ReTiBa2O6 [#123] was studied in DFT (r2SCAN), where its density equals 7.77 g/cm³, its energy above competing phases equals -3 meV/atom and its cohesive energy equals 6.21 eV/atom. V2PbSrO6 [#107] was studied in r²SCAN+U, where its bulk modulus equals 61 GPa. Mg2AuIn2 [Cmmm] was studied in DFT (PBE), where its density equals 7.05 g/cm³, its cohesive energy equals 2.41 eV/atom and its states at Fermi level equals 0.39 per eV per atom. NaNi2S2 [P-3m1] was studied in DFT (r2SCAN), where its largest atomic moment equals 0.74 μB, its magnetisation equals 0.00 T, its size of the spin polarisation at Fermi level equals 0.0 % and its lead of parallel spins over the best other order equals -8 meV per magnetic atom. Within r²SCAN+rVV10, Rh4BaP4 [#12] (treated as non-magnetic) is found to have a formation energy of -0.84 eV/atom. BiGaO3 [Cm] (gap: HSE06, wavelength: 589, thickness: 500) was studied in r²SCAN+rVV10 with independent particles and HSE06's gap, at 589 nm, where its refractive index at 589 nm, if that lies below the direct gap equals 2.31 and its birefringence at 589 nm, if that lies below the direct gap equals 0.154. Within DFT (r2SCAN), ScTa3C4 [Pm-3m] is found to have a net magnetic moment of 0.00 μB/atom. Within r²SCAN+rVV10, barium hexafluoroplatinate (BaPtF6) [#148] is found to have a net magnetic moment of 0.00 μB/atom. Within r²SCAN+rVV10, BiAuCs2 [#63] is found to have a formation energy of -0.54 eV/atom. MnLiO3H3 [#161] was studied in the learned potential PET-OMATPES, at its own relaxed structure and not DFT's, where its volume in a learned potential, at its own relaxed structure equals 7.75 Å³ per atom, its formation energy in a learned potential, at its own relaxed structures equals -1.466 eV per atom and its energy above rivals in a learned potential, at its own relaxed structures equals 43 meV per atom. Ce(HPO3)2 [P-3m1] was studied in r²SCAN+rVV10, where its volume equals 13.5 Å³/atom. In the lab, it shows a volume of 14.28 Å³/atom (293 K, diffraction). Au2GdCaGe2 [#156] was studied in DFT (r2SCAN), where its shear modulus equals 35 GPa and its Young's modulus equals 90 GPa.